DFT results

| Formula | Space group | System | expt. | Method | Remark | Result |
|---|---|---|---|---|---|---|
| In | - | film, in (111) orientation,, thickness ~8 Å, Nb replacing the outermost In atoms | - | PBE | - | calculated Eg 0.00 eV |
| YCo2B2 | No. 139 | Fe(Co), substitution level 1/10 | - | PBEsol | - | a-axis length 3.524 angstrom; lattice constant c 9.238 angstrom; average of the 4 shortest interatomic distances from the doping site 1.967 angstrom; change in average atomic volume 0.452 % |
| TaWMo (11-20) surface | No. 156 | thickness t = 4.5 Å | - | PBE | - | calculated Eg 0.00 eV |
| Na2CdSiO4 | Pmm2 | - | - | PBEsol | doubtful | mean high-frequency relative permittivity 4.086; n_avg (long-wavelength limit, mean over directions) 2.021 |
| MoSeTe | No. 187 | Br(Se), substitution level 1/8 | - | LDA | - | energy of substitution 0.77 eV |
| In4SeS3 | No. 6 | Br(Se), substitution level 1/4 | - | r2SCAN | doubtful | calculated largest Eg near the Fermi energy 1.314 eV |
| Sc8Al7Au | No. 65 | pair in the middle configuration | - | PBE | - | near-Fermi-level density of states (DOS, window half-width ≈ 0.4 eV) 0.646 states/eV per atom; defect–defect interaction energy (negative if attractive) 0.012 eV |
| cubic BaZrO3 | - | - | a = 4.192 Å (cubic perovskite, powder, 300 K, X-ray diffraction) | LDA | - | a-axis length 4.153 angstrom |
| W3Ge2Si4 (100) surface | No. 42 | thickness t = 4.6 Å | - | optB86b-vdW | doubtful: it includes the strain energy of another functional's geometry | surface energy σ 2.19 J/m2 |
| NbCrN2 | P3m1 | - | - | PBEsol | - | cell volume per atom 11.4 Å³/atom |
| Heusler TiFe2Sn (110) surface | No. 225 | thickness t = 8.4 Å | - | PBEsol | doubtful | work function 4.43 eV |
| NbWS4 | No. 187 | neutral V(Nb), relative to the pure elements, supercell of 24 atoms | - | MS2 | doubtful: it includes the strain energy of another functional's geometry | defect formation energy 5.71 eV |